| formula | symmetry | case | method | volume per atom [Å3/atom] | experimental value |
|---|---|---|---|---|---|
| GeSi₂O₆ | C222 | biaxial ε∥ = +0.8%, (001) plane | GGA-PBEsol | 15 | - |
| VO | R3̄m | +0.5% [0001] uniaxial strain | PBE+U | 11 | unstrained VO (Fm-3m): volume 8.57 Å³/atom (diffraction) |
| HfZrTiN₃ | I4mm | biaxial ε∥ = +0.75%, (100) plane | GGA-PBEsol | 11 | - |
| K₂CuSbBr₆ | Fm3̄m | - | MACE-MPA-0 (machine-learned potential) | 33 | - |